1. trigonal AlCNSi (#156): hybrid DFT (HSE06) lattice constant a 3.088 Å, lattice constant c 5.012 Å, density 3.254 g/cm³, mean distance to the nearest neighbour 1.843 Å, shortest distance between two atoms 1.804 Å
2. triclinic Ag<sub>3</sub>Br<sub>6</sub>Rb (#1), Cl atom occupying a Br lattice site (site 2 of 6), 5.56% Cl: DFT (r2SCAN) lattice constant a 7.282 Å, lattice constant b 7.283 Å, lattice constant c 7.345 Å, mean distance from the doped site to its 2 nearest neighbours 2.589 Å, change in volume per atom -0.425 %
3. hexagonal AsBiNa<sub>6</sub> (#187): hybrid DFT (HSE06) lattice constant a 5.254 Å, lattice constant c 9.328 Å, density 3.141 g/cm³, mean distance to the nearest neighbour 3.011 Å, shortest distance between two atoms 2.993 Å
4. orthorhombic selenium dioxide (#26), Bi atom occupying a Se lattice site (site 2 of 2), 1 in 8: rVV10 lattice constant a 5.239 Å, lattice constant b 4.350 Å, lattice constant c 8.039 Å, mean distance from the doped site to its 3 nearest neighbours 2.234 Å, change in volume per atom 4.140 %
5. Zr2AuAg (P4/mmm): DFT (r2SCAN) lattice constant a 3.084 Å, lattice constant c 8.266 Å, density 10.29 g/cm³, mean distance to the nearest neighbour 2.991 Å, shortest distance between two atoms 2.977 Å
6. rhombohedral Al<sub>6</sub>Ge<sub>5</sub> (#167), Ag atom occupying an Al lattice site, 1 in 24: DFT (r2SCAN) lattice constant a 11.48 Å, lattice constant c 11.69 Å, mean distance from the doped site to its 5 nearest neighbours 2.722 Å, change in volume per atom 0.178 %
7. orthorhombic Cu<sub>2</sub>Pd<sub>5</sub>Sb (#69), Mn atom occupying a Cu lattice site, 1 in 8: DFT (r2SCAN) lattice constant a 9.266 Å, lattice constant b 9.267 Å, lattice constant c 11.34 Å, mean distance from the doped site to its 9 nearest neighbours 2.609 Å, change in volume per atom 0.812 %
8. trigonal ordered WSe<sub>0.75</sub>Te<sub>1.25</sub> (#156), As atom occupying a Te lattice site (site 3 of 5), 1 in 15: r²SCAN+rVV10 lattice constant a 3.443 Å, lattice constant c 27.28 Å, mean distance from the doped site to its 3 nearest neighbours 2.540 Å, change in volume per atom -1.300 %
9. hexagonal Al<sub>6</sub>FeSi<sub>2</sub> (#189): DFT (r2SCAN) lattice constant a 6.638 Å, lattice constant c 3.571 Å, density 3.338 g/cm³, mean distance to the nearest neighbour 2.465 Å, shortest distance between two atoms 2.425 Å
10. hexagonal Mg<sub>7</sub>RuY<sub>3</sub> (#194), Ta atom occupying an Y lattice site, 1 in 12: DFT (r2SCAN) lattice constant a 10.15 Å, lattice constant c 6.014 Å, mean distance from the doped site to its 2 nearest neighbours 2.452 Å, change in volume per atom -1.649 %
11. tetragonal Ba<sub>3</sub>Fe<sub>2</sub>O<sub>5</sub>Te (#123): DFT (r2SCAN) (remark: not the ground state) lattice constant a 4.062 Å, lattice constant c 12.09 Å
12. pseudowollastonite-type strontium metasilicate: DFT (r2SCAN) lattice constant a 12.35 Å, lattice constant b 7.152 Å, lattice constant c 10.89 Å, β of the conventional cell 111.6 °; vs experiment: a = 12.305, b = 7.129, c = 10.861 Å (single crystal, single-crystal diffraction, on the paper's own axes)
13. orthorhombic AlCuPt<sub>2</sub> (#47), Zn atom occupying a Cu lattice site, 1 in 8: DFT (r2SCAN) lattice constant a 2.847 Å, lattice constant b 3.424 Å, lattice constant c 5.661 Å, mean distance from the doped site to its 12 nearest neighbours 2.719 Å, change in volume per atom 0.352 %
14. rhombohedral BCl<sub>2</sub>O<sub>3</sub>RbZn<sub>2</sub> (#155), Cd atom occupying a Zn lattice site, 25% Cd: hybrid DFT (HSE06) lattice constant a 5.035 Å, lattice constant c 28.25 Å, mean distance from the doped site to its 3 nearest neighbours 2.166 Å, change in volume per atom 3.948 %
15. kotulskite (PdTe) (P63/mmc), Mg substituting for Pd, 1 in 16: DFT (r2SCAN) lattice constant a 4.205 Å, lattice constant c 5.741 Å, mean distance from the doped site to its 8 nearest neighbours 2.890 Å, change in volume per atom 1.175 %
16. triclinic GeNO<sub>7</sub>SiU<sub>2</sub> (#1), far pair: DFT-PBEsol lattice constant a 6.476 Å, lattice constant b 6.520 Å, lattice constant c 7.082 Å, shortest distance between the two N atoms 3.909 Å